Simulation summary

tetragonal Ba2RuTaO6 (P4/mmm) (+2.4% isotropic strain within the (001) plane) was studied in PBEsol, where its out-of-plane strain normal to (001) equals -1.112 %.

Experimentally, WSSe (Janus 2H-type monolayer, P3m1) has a highest zone-centre phonon of 420 cm⁻¹ (monolayer, 298 K, Raman). hexagonal WSSe (P-6m2) (-1.6% isotropic strain within the (0001) plane) was studied in PBE+D3(BJ) (remark: without LO-TO splitting), where its ω_max(Γ) equals 436 1/cm.

Within SevenNet-l3i5 (machine-learned potential), rhombohedral ordered Mg0.5Zn0.5Se (R3m) is found to have a bulk modulus of 47 GPa.

Within MS2, tetragonal Ta2Ag (I4/mcm) (same cell size and shape as Ta2Ni) is found to have an electronic density of states near the Fermi level (within about 0.2 eV) of 0.612 states/eV per atom.

monoclinic RuIr3Si8 (C2/m) was studied in PET-OMat-S (machine-learned potential), where its modulus of rigidity (Hill average) equals 46.05 GPa, its VRH-averaged elastic modulus E equals 127.4 GPa, its isotropic Poisson ratio (VRH) equals 0.383, its polycrystalline longitudinal sound velocity equals 5.513 km s⁻¹, its aggregate shear-wave velocity V_S equals 2.399 km s⁻¹ and its Debye temperature from elastic constants equals 322.8 K.

trigonal ordered InP0.5Sb0.5 (P3m1) was studied in SevenNet-l3i5 (machine-learned potential), where its mean atomic volume equals 31.6 Å^3/atom.

Measurements on SrRuO3 (orthorhombic perovskite, Pnma) find a saturation moment per atom of 0.28 μB. tetragonal perovskite SrRuO3 (I4/mcm) was studied in r²SCAN, where its magnetic moment equals 0.41 μ_B/atom.

Within PBE+D3(BJ), orthorhombic AlB3N4 (Pmm2) (pressurized to 2 GPa) is found to have a d_max from B to its first coordination shell of 1.576 Å and a ΔV/V of -5.458 %.